Computed values

Task: estimate the PET-OMat-S (machine-learned potential) result for NbZr₂B₄ (Immm).
Answer: formation energy from the elements -0.76 eV atom⁻¹

Q: What does RPA@r²SCAN give for AlRhMo₂ (P4/mmm)?
A: The formation energy from the elements is -0.16 eV atom⁻¹.

Q: What does HSE06 give for Pb₅GaMn₆Zr (P6̄m2) (remark: not the ground state; doubtful)?
A: The formation energy from the elements is 0.05 eV atom⁻¹.

Task: estimate the PBEsol result for Ni₂PtFe₃ (Pmma).
Answer: formation energy from the elements -0.10 eV atom⁻¹

Q: What does r2SCAN give for GaAu₃Sr (I4mm) (remark: doubtful: it relaxed to a cell whose proportions differ from the given one's by over 8%)?
A: The formation energy from the elements is -0.61 eV atom⁻¹.

Task: estimate the PET-OMAD-S (machine-learned potential) result for ordered GaSbSe₁.₅Te₁.₅ (P2/m) (remark: doubtful: it includes the strain energy of another functional's geometry).
Answer: formation energy from the elements -0.22 eV atom⁻¹

Task: estimate the HSE06 result for OsV₂ (P3̄m1) (remark: doubtful: it includes the strain energy of another functional's geometry).
Answer: formation energy from the elements -0.45 eV atom⁻¹

Task: estimate the PBEsol result for CuScF₆ (R3̄m).
Answer: formation energy from the elements -2.26 eV atom⁻¹

Q: What does PET-MAD-S 1.6 (machine-learned potential) give for W₅NbAl₂ (Cmmm)?
A: The formation energy from the elements is 0.11 eV atom⁻¹.

Task: estimate the WC result for CoAgS₂ (P6₃/mmc) (remark: doubtful: it includes the strain energy of another functional's geometry).
Answer: formation energy from the elements -0.38 eV atom⁻¹

Q: What does PBEsol give for chromium titanium aluminum carbide (P6₃/mmc)?
A: The formation energy from the elements is -0.46 eV atom⁻¹.

Task: estimate the r2SCAN result for Na₂AuAsS₄ (Pmn2₁).
Answer: formation energy from the elements -0.62 eV atom⁻¹

Q: What does r2SCAN give for Pb₃Rb₂Te₅ (C2/m)?
A: The formation energy from the elements is -0.65 eV atom⁻¹.

Task: estimate the PET-OMat-S (machine-learned potential) result for SnHgCu₂Te₄ (I4̄2m).
Answer: formation energy from the elements -0.16 eV atom⁻¹

Q: What does GAM give for Cu₄NiSr (P6̄m2)?
A: The formation energy from the elements is 0.11 eV atom⁻¹.

Task: estimate the WC result for MoRe₃O₁₂ (Pmmm).
Answer: formation energy from the elements -1.80 eV atom⁻¹

When SiS2 (Ibam) is measured, the formation enthalpy is -250 kJ/mol (298 K, thermochemical tables).
Task: estimate the HSE06+D3(BJ) result for silicon disulfide (I4/mcm) (remark: doubtful: it includes the strain energy of another functional's geometry).
Answer: formation energy from the elements -0.81 eV atom⁻¹

Task: estimate the PBEsol result for Pb₂HfBaO₆ (F4̄3m).
Answer: formation energy from the elements -2.14 eV atom⁻¹

Task: estimate the PET-MAD-S 1.6 (machine-learned potential) result for ordered Sn₂CTe₀.₅Se₀.₅ (P6̄m2).
Answer: formation energy from the elements 0.66 eV atom⁻¹

Measurements on TiTe2 (P-3m1) find a formation enthalpy of -50.9 kcal/mol, or -0.736 eV/atom.
Q: What does PET-OMat-S (machine-learned potential) give for titanium ditelluride (P6₃/mmc) (remark: doubtful: it includes the strain energy of another functional's geometry)?
A: The formation energy from the elements is -0.59 eV atom⁻¹.

Q: What does HSE06 give for RbNa2P (Pmmn)?
A: The formation energy from the elements is -0.31 eV atom⁻¹.

Q: What does MACE-MPA-0 (machine-learned potential) give for Fe3PdTe8 (C2/m)?
A: The formation energy from the elements is -0.16 eV atom⁻¹.

Task: estimate the SevenNet-l3i5+D3(BJ) (machine-learned potential) result for Bi5Sb3O14 (P-1).
Answer: formation energy from the elements -1.32 eV atom⁻¹

Q: What does rMS-RPBEl give for NiLaSb (P6₃/mmc)?
A: The formation energy from the elements is -0.90 eV atom⁻¹.

Task: estimate the HSE06 result for Sn₆AuCu (R3̄).
Answer: formation energy from the elements 0.07 eV atom⁻¹

Task: estimate the PBEsol result for Li₂Ba₂STeF₂ (P4mm).
Answer: formation energy from the elements -2.41 eV atom⁻¹

Q: What does HSE06 give for RhTiP (Pnma)?
A: The formation energy from the elements is -1.39 eV atom⁻¹.

Q: What does r²SCAN+rVV10 give for NbMo2C2 (R-3m)?
A: The formation energy from the elements is -0.33 eV atom⁻¹.

Q: What does LDA give for SbN₂F₅ (Immm) (remark: doubtful: it includes the strain energy of another functional's geometry)?
A: The formation energy from the elements is -1.81 eV atom⁻¹.

Q: What does PBEsol give for CuPtCo₅ (I4mm)?
A: The formation energy from the elements is 0.06 eV atom⁻¹.

Task: estimate the HSE06+D3(BJ) result for C₂₂H₁₅F₂O₆P (P1) (remark: doubtful: it includes the strain energy of another functional's geometry).
Answer: formation energy from the elements -0.36 eV atom⁻¹

Task: estimate the r2SCAN result for ZnRu₃Nb₈ (P4/mmm).
Answer: formation energy from the elements -0.15 eV atom⁻¹